First-principles data

Task: estimate the r²SCAN+U result for CoPbF6 [C2/m, no. 12].
Answer: volume 15.2 Å³ per atom

Q: What does r²SCAN+rVV10 give for BiLuO2Cl2 [P4mm, no. 99]?
A: The energy of formation is -2.45 eV per atom.

Q: What does r²SCAN+rVV10, harmonic give for SnCdTl2Se4 [I-42m, no. 121]?
A: The lowest optical phonon at Γ (negative if imaginary) by r2SCAN is 25 cm⁻¹, the highest phonon at Γ without the LO shift by r2SCAN is 241 cm⁻¹, the lowest phonon among the waves that double the cell (negative if imaginary) by r2SCAN is 17 cm⁻¹, the most imaginary phonon (negative, or 0 if there is none) by r2SCAN is 0 cm⁻¹, the top of the phonon spectrum by r2SCAN is 249 cm⁻¹ and the mean phonon frequency by r2SCAN is 102 cm⁻¹.

Task: estimate the r2SCAN result for Er2Ba3O6 [R-3c, no. 167] (remark: 4f moments left out).
Answer: net moment 0.00 μB per atom

Q: What does r2SCAN give for NaCsS [P4/nmm, no. 129]?
A: The density is 3.41 g/cm³ and the energy above competing phases is -44 meV/atom.

Task: estimate the r²SCAN+rVV10 result for GdTe2O5Cl [Pmma, no. 51].
Answer: theoretical band gap 2.47 eV

Q: What does PBE give for Ti2Ga [P63/mmc]?
A: The density is 5.65 g/cm³, the energy above competing phases is -11 meV/atom, the cohesive energy is 4.80 eV/atom and the states at Fermi level is 1.28 per eV per atom.

Q: What does r²SCAN+U give for Al3CrO7H2 [Cc, no. 9]?
A: The energy of formation is -2.64 eV per atom.

Q: What does r2SCAN give for GeReO4 [C2/m, no. 12]?
A: The energy of formation is -1.67 eV per atom.

Task: estimate the r2SCAN result for FeMn2MoB4 [Pm, no. 6].
Answer: volume 9.0 Å³ per atom

Q: What does r²SCANh give for Ag2PS3 [C2/m]?
A: The energy of formation is -0.27 eV per atom.

Q: What does r2SCAN give for Sn2IrRhTa2 [Pmma, no. 51]?
A: The net moment is 0.00 μB per atom.

Measurements on CrF4 (phase not stated) find a formation enthalpy of -298 kcal/mol, or -2.58 eV/atom (298 K).
Task: estimate the r²SCAN+U result for CrF4 (chromium tetrafluoride) [Imm2, no. 44].
Answer: energy of formation -2.57 eV per atom

Task: estimate the r²SCAN+rVV10 result for Ba2Li3As4 [Ibam, no. 72].
Answer: volume 23.9 Å³ per atom

Q: What does r2SCAN give for LiLa2VO6 [P21/c]?
A: The volume is 11.7 Å³ per atom.

Q: What does r²SCAN with spin-orbit coupling in second variation give for Bi2MnMgBa [P3m1, no. 156]?
A: The orbital moment of the most magnetic atom in r2SCAN is 0.060 μB.

Measurements on LiLuF4 (I41/a) find a band gap of 11.0 eV (scheelite).
Q: What does r²SCAN0 give for scheelite LLF?
A: The theoretical band gap is 11.39 eV.

Q: What does r2SCAN give for P2SeS2 [I212121, no. 24] (non-spin-polarized)?
A: The energy of formation is -0.07 eV per atom.

Q: What does r²SCAN+rVV10 give for KAgCl2 (potassium dichloroargentate) [P63mc, no. 186]?
A: The density is 3.63 g/cm³, the energy above competing phases is 42 meV/atom and the cohesive energy is 3.12 eV/atom.

Q: What does HSE06 give for Pt5Te2Cl8 [C2/m, no. 12]?
A: The theoretical band gap is 2.06 eV.

Task: estimate the r²SCANh result for ScLaSe3 [Pnma, no. 62].
Answer: volume 24.6 Å³ per atom

Task: estimate the r2SCAN result for LiGdAl4 [F-43m].
Answer: density 3.86 g/cm³, energy above competing phases 87 meV/atom, cohesive energy 3.61 eV/atom and states at Fermi level 0.42 per eV per atom

Task: estimate the r2SCAN result for GdRhIn [P-62m].
Answer: bulk modulus 104 GPa

Q: What does HSE06 give for LaAgOS (lanthanum silver oxysulfide) [P4/nmm, no. 129]?
A: The theoretical band gap is 2.38 eV.

When MgSiO3 (enstatite (orthorhombic), Pbca) is measured, the formation enthalpy is -1545.6 kJ/mol (298.15 K).
Task: estimate the r2SCAN result for MgSiO3 (magnesium metasilicate) [Cc, no. 9].
Answer: energy of formation -2.94 eV per atom

Task: estimate the PBEsol against the same mixture result for TaNCl [Pmmn, no. 59] (compare: mixture).
Answer: energy in PBEsol above the mixture of its competing phases 38 meV per atom

Experimentally, PtTe2 (layered 1T, P-3m1) has a band gap of 0.5 eV (monolayer, scanning tunneling spectroscopy).
Task: estimate the r²SCAN+rVV10 result for PtTe2 (platinum ditelluride) [Pbca, no. 61].
Answer: theoretical least direct gap 0.81 eV

Task: estimate the r²SCANh result for Ca2Se2O7 [P-1, no. 2].
Answer: theoretical band gap 5.26 eV

Task: estimate the an optimally tuned hybrid (PBE-based) result for LuI3 (lutetium(III) iodide) [R-3, no. 148].
Answer: tuned share of exact exchange at short range 45.1 % and spread of the Wannier function that it's tuned on 2.42 Å²

Task: estimate the r2SCAN result for Ta2BC [Pmmn].
Answer: shear modulus 209 GPa and Young's modulus 513 GPa

Measurements on Tl2TeBr6 (P4/mnc) find a volume of 33.10 Å³/atom (diffraction).
Task: estimate the r²SCAN+rVV10 result for Tl2TeBr6 [Fm-3m].
Answer: volume 32.5 Å³ per atom

Q: What does r2SCAN give for SnGaPtEu [Cmc21, no. 36]?
A: The net moment is 1.74 μB per atom.